Na(CH4ON2)Cl·H2O (C2): calculated and measured properties

### Volume
| source | value | notes |
|---|---|---|
| r2SCAN+rVV10 | 10.69 Å³/atom | calculated |
| expt. | 11.33 Å³/atom | 293 K, diffraction |